{"compound": "Zr5Sb3S", "space_group": "P63/mcm", "method": "r2SCAN", "calculated E_g [eV]": 0.00}
{"compound": "ordered Cu3Ta0.5Nb0.5Se4", "space_group": "F-43m", "method": "r2SCAN", "calculated E_g [eV]": 1.63}
{"compound": "antifluorite beryllium carbide", "method": "r2SCAN", "calculated E_g [eV]": 1.53}
{"compound": "BiScSe3", "space_group": "R3m", "method": "r2SCAN+rVV10", "calculated E_g [eV]": 1.45}
{"compound": "TeO3", "space_group": "C2/m", "method": "r2SCAN+rVV10", "calculated E_g [eV]": 2.83, "measured": "TeO3 (VF3-type rhombohedral (phase I, beta-TeO3), R-3c): band gap 3.25 eV (powder)"}
{"compound": "Sr3CdIrO6", "space_group": "R-3c", "method": "r2SCAN", "calculated E_g [eV]": 0.08}
{"compound": "Mg2OsH6", "space_group": "Fm-3m", "method": "r2SCAN", "calculated E_g [eV]": 3.83}
{"compound": "ZnPdTeO6", "space_group": "P-31c", "method": "r2SCAN", "calculated E_g [eV]": 1.90}
{"compound": "Nb2FeBa3O9", "space_group": "C2/m", "method": "r2SCAN+U", "calculated E_g [eV]": 1.48}
{"compound": "In3ZnAsSe4", "space_group": "P1", "method": "r2SCAN+rVV10", "calculated E_g [eV]": 1.25}
{"compound": "orthorhombic TiNd2O5", "method": "r2SCAN", "remark": "4f levels left out", "calculated E_g [eV]": 3.88}
{"compound": "BaZr2O5", "space_group": "C2/m", "method": "r2SCAN", "calculated E_g [eV]": 3.68}
{"compound": "Li2Si2O5", "space_group": "Ccc2", "method": "r2SCAN", "calculated E_g [eV]": 5.95}
{"compound": "MnSO4·H2O", "space_group": "C2/c", "method": "r2SCAN+U", "calculated E_g [eV]": 4.51}
{"compound": "Al2GeO4(OH)2", "space_group": "C2/c", "method": "r2SCAN", "calculated E_g [eV]": 5.08}
{"compound": "TaLu3O7", "space_group": "C2221", "method": "r2SCAN", "calculated E_g [eV]": 3.82}
{"compound": "beta-ZnPrPO", "method": "r2SCAN", "remark": "4f levels left out", "calculated E_g [eV]": 1.49}
{"compound": "Ru3Pr2Ge5", "space_group": "P4/mnc", "method": "r2SCAN", "remark": "4f levels left out", "calculated E_g [eV]": 0.00}
{"compound": "V2CrAlO6", "space_group": "R3", "method": "r2SCAN+U", "calculated E_g [eV]": 1.08}
{"compound": "CeNaCs2Cl6", "space_group": "Fm-3m", "method": "r2SCAN+U", "calculated E_g [eV]": 2.15, "measured": "CeNaCs2Cl6 (Fm-3m): optical gap 3.52 eV (nanostructure, UV-vis absorption)"}
{"compound": "ordered Sr3.5Ca0.5PdO6", "space_group": "R32", "method": "r2SCAN", "calculated E_g [eV]": 2.11}
{"compound": "MgZn2F6", "space_group": "P42/mnm", "method": "r2SCAN", "calculated E_g [eV]": 5.18}
{"compound": "strontium pyroniobate", "space_group": "Cmcm", "method": "r2SCAN", "calculated E_g [eV]": 2.83, "measured": "Sr2Nb2O7 (layered perovskite, Cmc21): band gap 3.9 eV"}
{"compound": "strontium trisulfide", "space_group": "Aea2", "method": "r2SCAN+rVV10", "calculated E_g [eV]": 1.25}